Computed values

Compound & Space group & Case & Functional & Remark & Result & expt. \\
\hline
HgIn2O4 & Fd-3m & - & r²SCAN+rVV10 & - & density 8.30 g/cm³; energy above competing phases 25 meV/atom; cohesive energy 3.96 eV/atom & - \\
MgCd$_{2}$BeS$_{4}$ (magnesium cadmium beryllium sulfide) & No. 82 & Cl on the S site (Cl$_\text{S}$) & the study of a defect in HSE06 (with r²SCAN+rVV10's lattice and size correction) & - & Cl's donor level below the conduction-band bottom, by HSE06 0.19 eV; defect's acceptor level by HSE06, above the valence-band top 3.17 eV; defect's deepest level by HSE06, from the nearer band edge 0.19 eV & - \\
LiAg$_{2}$SbS$_{4}$ (120) & No. 31 & - & r²SCAN+rVV10 & perhaps lowered by a distortion & surface energy 0.33 J/m² & - \\
FeVO$_{4}$ (iron vanadium oxide) & No. 215 & - & r2SCAN meta-GGA & - & bulk modulus 175 GPa & FeVO4 (P2/c): bulk modulus = 174 GPa (high-pressure powder XRD) \\
Nd$_{11}$Ni$_{4}$In$_{9}$ intermetallic & No. 65 & (110) surface, non-spin-polarized & r2SCAN meta-GGA & - & surface energy 0.96 J/m² & - \\
ordered CsBa$_{0.5}$Ca$_{0.5}$H$_{3}$ & No. 225 & - & r2SCAN meta-GGA & - & calculated least direct gap 3.04 eV & - \\
CaCo$_{2}$Si$_{2}$ (calcium cobalt silicide) & No. 129 & - & r2SCAN meta-GGA & - & formation energy -0.45 eV per atom & - \\
Bi$_{2}$ZnO$_{4}$ (bismuth zinc oxide) & No. 135 & - & r²SCAN+rVV10 & - & density 8.22 g/cm³; cohesive energy 3.98 eV/atom & - \\
La2GaAl3 & Fmmm & - & r2SCAN meta-GGA & - & volume 25.2 Å³ per atom & - \\
NiCu$_{5}$Al$_{4}$ intermetallic & No. 166 & neutral Cu-site vacancy (V$_\text{Cu}$) & r2SCAN meta-GGA & - & change of the net moment by a vacancy 0.00 μB & - \\
MgSn$_{2}$S$_{3}$ (magnesium tin sulfide) & No. 62 & - & HSE06 hybrid DFT & - & volume 26.1 Å³ per atom & - \\
Fe7Co2 & P-3m1 & (10-16) surface & r2SCAN meta-GGA & - & surface energy 2.79 J/m² & - \\
LiBaMgGaSiN$_{4}$ & No. 82 & - & TASK & - & calculated band gap 3.55 eV & - \\
NiHfTi$_{12}$O$_{28}$ (nickel hafnium titanium oxide) & No. 12 & - & r²SCAN+U & - & shear modulus 113 GPa; Young's modulus 289 GPa & - \\
half-Heusler TaFeSb & - & - & r2SCAN meta-GGA & - & calculated band gap 1.08 eV & band gap = 0.53 eV (room-temperature FTIR reflectance) \\
InAl2Sb3 & P63mc & - & DD-r²SCANH with spin-orbit coupling & - & calculated band gap 1.19 eV & - \\
Ba$_{2}$CeO$_{4}$ (barium cerium oxide) & No. 139 & - & r2SCAN meta-GGA & - & magnetic moment 0.00 μB per atom & - \\
MoO$_{3}$ (molybdenum oxide) & No. 19 & - & HSE06 hybrid DFT & - & calculated band gap 3.67 eV & MoO3 (Pnma): band gap = 2.9 eV \\
V$_{12}$C$_{7}$ (vanadium carbide) & No. 160 & non-spin-polarized & r2SCAN meta-GGA & - & formation energy -0.55 eV per atom & - \\
CaAgCl$_{3}$ (calcium silver chloride) & No. 161 & - & r²SCAN+rVV10 & - & volume 25.2 Å³ per atom & - \\
RhSiTe (001) & No. 61 & - & r2SCAN meta-GGA & on (001), next to Rh & barrier to splitting adsorbed H2 in r2SCAN 0.18 eV; transition-state energy for splitting H2 in r2SCAN -0.04 eV; energy of H2's fragments side by side in r2SCAN -0.07 eV & - \\
Hf3SiO8 & I-42m & - & r2SCAN meta-GGA & - & magnetic moment 0.00 μB per atom & - \\
Ga4SiS8 & F-43m & - & HSE06 hybrid DFT & - & calculated least direct gap 1.49 eV & - \\
Rb$_{8}$MnW$_{3}$O$_{16}$ (rubidium manganese tungsten oxide) & No. 6 & - & r²SCAN+U & the magnetic order is undecided & magnetic moment 0.04 μB per atom & - \\